Simulation summary

At the HSE06+D3(BJ) level, rhombohedral silicon monophosphide (R3m) (under uniaxial strain of +1% in the [1-100] direction) shows a theoretical E_g^dir of 2.641 eV. As measured, unstrained SiP (Cmc21) has a band gap of 1.71 eV.

At the HSE06 level, tetragonal AgZn2InSe4 (I-42m) ((001) in-plane biaxial strain of -1.5%) (remark: without LO-TO splitting) shows a top zone-centre optical mode of 224 1/cm.

According to r2SCAN, monoclinic Ge5S4Se (C2/m) has an E_form of -0.15 eV/atom.

At the DD-PBE0 level, monoclinic FrAgCu2Se2 (C2/m) ((010) in-plane biaxial strain of -2%) shows a theoretical E_g^dir of 3.112 eV.

According to optB88-vdW, Sc2GaAlN4 (P3m1) has a hole eff. mass (directional harmonic avg.) of 3.614 m0.

At the PET-OMAD-S (machine-learned potential) level, orthorhombic Ba3PdAs4 (Immm) shows an E_form of -0.89 eV/atom.

According to r2SCAN, tetragonal SrMgAsBr (P4/nmm) has an average volume per atom of 27.1 Å³/atom.

At the PBEsol on HSE06 bands with spin–orbit coupling level, trigonal GaAl2P2As (P3m1) shows a hole mobility in the ab plane at 300 K of 277.4 cm2/V·s, a c-axis hole mobility at 300 K of 52.10 cm2/V·s, an average hole mobility in the strained plane at 300 K of 277.4 cm2/V·s and a hole drift mobility perpendicular to the plane of strain (T = 300 K) of 52.10 cm2/V·s.